First-principles data

According to GGA-PBE, trigonal Ni<sub>2</sub>CoSi<sub>6</sub> in P-3m1 has a D(E) averaged from about 0.2 eV below to about 0.2 eV above E<sub>F</sub> of 0.173 states/eV per atom.
At the GGA-PBE level, orthorhombic ordered Cd<sub>0.25</sub>Zn<sub>0.75</sub>O in Amm2 (at the lattice parameters of MgZn<sub>3</sub>O<sub>4</sub>) shows a mean nearest-neighbor separation of 1.956 angstrom and an average distance from the Cd site to its 4 nearest neighbors of 2.146 angstrom.
At the optB88-vdW level, hexagonal RuHfN<sub>2</sub> in P-6m2 shows a D(E) averaged from about 0.2 eV below to about 0.2 eV above E<sub>F</sub> of 0.700 states/eV per atom and a ⟨v<sub>F</sub>⟩ of 2.720 10⁵ m/s.
At the PET-OMAD-S (machine-learned potential) level, tetragonal WO<sub>3</sub> (tungsten trioxide) in P-42<sub>1</sub>m (-0.75% biaxial strain parallel to (001)) shows an average volume per atom of 14 Å³/atom. As measured, unstrained WO3 (P21/c) has a volume of 13.22 Å³/atom (diffraction).
At the GGA-PBEsol level, CuCo6Ni in Pm shows an E<sub>f</sub> of 0.1 eV/atom.
At the PET-MAD-S 1.6 (machine-learned potential) level, orthorhombic SnGaAg<sub>6</sub> in Pmm2 (remark: without LO-TO splitting) shows a top zone-centre optical mode of 158 cm⁻¹.
According to GGA-PBE, ScInGa2O6 in R3 (+3% biaxial strain in the (0001) plane) (remark: doubtful) has a total energy per atom referenced to zero strain of 21.49 meV per atom.
At the RPBE level, tetragonal ordered W<sub>0.75</sub>Mo<sub>0.25</sub>O<sub>3</sub> in I4mm (remark: doubtful: the gap is so narrow that the bands may be inverted) shows a harmonic mean of the directional hole effective masses of 1.660 m_e.
At the GGA-PBEsol level, KMgYH6 in P3m1 shows an average volume per atom of 10 Å³/atom.
At the r²SCAN level, cubic NbO<sub>2</sub> (niobium dioxide) in Fm-3m (6 GPa) shows a D(E) averaged from about 0.2 eV below to about 0.2 eV above E<sub>F</sub> of 1.155 states/eV per atom and a ⟨v<sub>F</sub>⟩ of 1.874 10⁵ m/s.
According to LDA, Ga2Al3Sb4As in R3m has a calculated energy band gap of 0.0 eV.
According to GFN1-xTB (tight binding), monoclinic ordered Ge<sub>0.25</sub>Si<sub>0.75</sub> in P2/m (-1.6% biaxial strain parallel to (100)) has a lowest q = 0 optical phonon frequency ν<sub>opt</sub> (minus sign if imaginary) of 68.75 cm⁻¹.
At the GGA-PBEsol level, tetragonal OsCrO<sub>6</sub> in P4/mbm (+0.5% biaxial strain parallel to (001)) shows a D(E) averaged from about 0.4 eV below to about 0.4 eV above E<sub>F</sub> of 0.460 states/eV per atom, a total energy per atom referenced to zero strain of 0.530 meV per atom and an average in-plane normal stress (+ tensile, − compressive) of 1.382 GPa.
At the GGA-PBEsol level, hexagonal BiRu<sub>3</sub>Hf<sub>3</sub>AsP in P-6 (2.5 GPa) shows a ΔV/V<sub>0</sub> of -1.298 %.
According to GGA-PBE, Co2Pd4Ge2Si in Pm has a mean first-shell distance at the Co site of 2.732 angstrom.
At the PET-MAD-S 1.6 (machine-learned potential) level, trigonal AlIn<sub>2</sub>Sb<sub>3</sub> in P3m1 shows an average volume per atom of 33 Å³/atom.
At the GGA-PBEsol level, monoclinic ordered In<sub>0.375</sub>Ga<sub>0.625</sub>N in Pm (+1.5% biaxial strain parallel to (001)) shows a total energy per atom referenced to zero strain of 5.287 meV per atom and an average in-plane normal stress (+ tensile, − compressive) of 4.489 GPa.
At the GGA-PBE level, trigonal IrTe<sub>2</sub> (iridium ditelluride) in P-3m1 shows a D(E) averaged from about 0.2 eV below to about 0.2 eV above E<sub>F</sub> of 0.613 states/eV per atom, a ⟨v<sub>F</sub>⟩ of 5.343 10⁵ m/s, a direction-averaged Drude plasma frequency of 4.747 eV, an intraband plasma frequency ω<sub>p</sub> (E ∥ ab) of 5.187 eV, a c-axis Drude plasma frequency of 3.713 eV and a mean ρ<sub>0</sub> × λ over crystal directions of 13.49 10⁻¹⁶ Ω m². Experimentally, it has a plasma energy of 4.84 eV (single crystal, in the basal plane, 300 K, reflectance) and a plasma energy of 4.84 eV (roughly, in the basal plane, at 300 K, by optical reflectance, on a single crystal).
According to PBE+D3(BJ)-ATM, rutile germanium dioxide in P4<sub>2</sub>/mnm (-0.5% biaxial strain parallel to (001)) has a low-frequency dielectric constant of 14. In the lab, unstrained GeO2 (P42/mnm) shows a static permittivity of 14.5 (single crystal, in the basal plane, infrared reflectance).
At the GGA-PBE level, tetragonal Hg<sub>4</sub>NaAs<sub>3</sub> in P4/mmm shows a density ρ of 8.600 g cm⁻³, a mean nearest-neighbor separation of 2.821 angstrom, an a-axis length of 5.376 angstrom, a lattice parameter c of 7.016 angstrom and an average distance from the Na site to its 16 nearest neighbors of 3.611 angstrom.
According to MACE-MPA-0+D3(BJ) (machine-learned potential), monoclinic AlY<sub>7</sub>N<sub>8</sub> in Cm has an average volume per atom of 16 Å³/atom.
At the rigid-ion Morse (force field) level, Ba2ZrTiO6 in P4/mmm (+2% uniaxial strain along [110], other dimensions held) shows a total energy per atom referenced to zero strain of 4.974 meV per atom and a uniaxial stress σ (positive in tension) of 5.629 GPa.
According to PET-OMAD-S (machine-learned potential), hcp aluminum in P6<sub>3</sub>/mmc has an energy relative to fcc of 27.87 meV per atom.
According to LDA, inverse perovskite InSc<sub>3</sub>N has an average volume per atom of 17 Å³/atom. When it is measured, the volume is 17.60 Å³/atom (diffraction).
At the MACE-MPA-0 (machine-learned potential) level, monoclinic Pt<sub>3</sub>NiSi<sub>4</sub> in Pm shows a bulk modulus B of 179 GPa.
According to PET-OMat-S (machine-learned potential), cubic Fe<sub>2</sub>ZnSe<sub>4</sub> in Fd-3m (remark: not the ground state) has a Voigt–Reuss–Hill shear modulus of 28.78 GPa, an E<sub>Hill</sub> of 75.33 GPa, a VRH Poisson's ratio of 0.309, a speed of sound (longitudinal, polycrystalline) of 4.128 km s⁻¹, a transverse elastic wave velocity in the polycrystal of 2.171 km s⁻¹ and an elastic-constant Debye temperature T<sub>D</sub> of 270.1 K.
According to PBE+D3(BJ), monoclinic SbSI (antimony sulfoiodide) in P2<sub>1</sub>/m (ε_[100] = -1.5%, uniaxial) (remark: doubtful: the cells may differ in a second way, such as a distortion that only some of them made, so their differences needn't come from the stated change) has a total energy per atom referenced to zero strain of 0.653 meV per atom.
At the GGA-PBEsol level, monoclinic ZrHfSi<sub>3</sub>Ge in Cm shows an average volume per atom of 16 Å³/atom.
According to SevenNet-l3i5 (machine-learned potential), tetragonal PbZrBa<sub>2</sub>O<sub>6</sub> in P4/mmm has a lowest q = 0 optical phonon frequency ν<sub>opt</sub> (minus sign if imaginary) of -46.27 cm⁻¹.
According to SevenNet-l3i5 (machine-learned potential), tetragonal AlScIn<sub>2</sub>O<sub>6</sub> in P4/mmm (remark: without LO-TO splitting) has a top zone-centre optical mode of 792 cm⁻¹.
According to GGA-PBEsol, tetragonal LiSbHf<sub>2</sub>O<sub>6</sub> in I-42m has an average volume per atom of 13 Å³/atom.
According to GGA-PBEsol, tetragonal In<sub>2</sub>AgLiTe<sub>4</sub> in I-4 has a single-crystal elastic constant C13 of 28.58 GPa, a single-crystal elastic constant C33 of 44.90 GPa and a single-crystal elastic constant C44 of 16.56 GPa.